Relaxed structures from a DFT study of BAs (F-43m) with Ge on 6.25% of the B sites (2.3×10²¹ cm⁻³); periodic array of neutral dopants, at the undoped r2SCAN lattice

They can include metastable forms, forms that only their symmetry keeps from distorting, and reference structures, such as a clean host or a free molecule. Many lattices were held, and may come from another functional.

A doped cell (GeB15As16), relaxed in r2SCAN on the undoped crystal's lattice:
{"group": "I-43m", "cell": {"a": 9.569}, "sites": [["As", "8c", 0.1401, 0.1401, 0.1401], ["As", "24g", 0.123, 0.123, 0.6247], ["B", "6b", 0, 0, 0.5], ["B", "24g", 0.0003, 0.2538, 0.7462], ["Ge", "2a", 0, 0, 0]]}
